Task: estimate the DFT-PBEsol result for tetragonal W₅Cu [P4/mmm, #123] (using the Nb₅Cu cell parameters).
Answer: calculated energy band gap 0.00 eV

Q: What does HISS give for cubic Ag₃VTe₄ [P4̄3m, #215]?
A: The calculated energy band gap is 1.48 eV.

Q: What does hybrid DFT (HSE06) give for orthorhombic Al₂Ga₂Sb₃P [Cmm2, #35]?
A: The calculated energy band gap is 0.83 eV.

Q: What does DFT (r2SCAN) give for tetragonal AgIrZn₂ [I4̄m2, #119] (using the MgIrZn₂ cell parameters)?
A: The calculated energy band gap is 0.00 eV.

Q: What does DFT (r2SCAN) give for monoclinic BaO₂ [C2/m, #12] (using the SrO₂ cell parameters)?
A: The calculated energy band gap is 2.47 eV.

Q: What does HISS give for Cu2InAlS4 [I-42m] (-4.5% uniaxial strain along [001], other dimensions held)?
A: The calculated energy band gap is 2.52 eV.

Task: estimate the hybrid DFT (HSE06) result for rhombohedral CdIn₄P₄S [R3m, #160].
Answer: calculated energy band gap 1.29 eV

Q: What does HSE12s give for orthorhombic Sc₅SbP₄ [Immm, #71]?
A: The calculated energy band gap is 0.00 eV.

Q: What does DFT-PBEsol give for monoclinic Pd₂Cl₅F₃ [Cm, #8] (-3.6% equibiaxial strain in (001)) (remark: doubtful: the gap is so narrow that the bands may be crossed or inverted)?
A: The calculated energy band gap is 0.10 eV.

Task: estimate the DFT (LDA) result for tetragonal Cs₂PbCl₂At₂ [I4/mmm, #139] (under 1.5 GPa pressure).
Answer: calculated energy band gap 1.74 eV

Task: estimate the SCAN0 result for tetragonal GaAlN₂ [P4/nmm, #129] (under 5 GPa pressure).
Answer: calculated energy band gap 4.68 eV

Q: What does DFT (r2SCAN) give for Ga2BP3 [Cmc21] (+1.5% uniaxial strain along [010])?
A: The calculated energy band gap is 1.24 eV.

Task: estimate the AM05 result for W2NbIr [Ama2].
Answer: calculated energy band gap 0.00 eV

Q: What does DD-PBE0 give for rhombohedral ZnBiAsSe [R3m, #160]?
A: The calculated energy band gap is 0.53 eV.

Q: What does hybrid DFT (HSE06) give for rhombohedral LaScO₃ [R3c, #161]?
A: The calculated energy band gap is 5.89 eV.
As measured, LaScO3 (Pnma) has a band gap of 6.0 eV (onset of optical conductivity).

Q: What does DFT (LDA) give for HfTi2 [P-62m]?
A: The calculated energy band gap is 0.00 eV.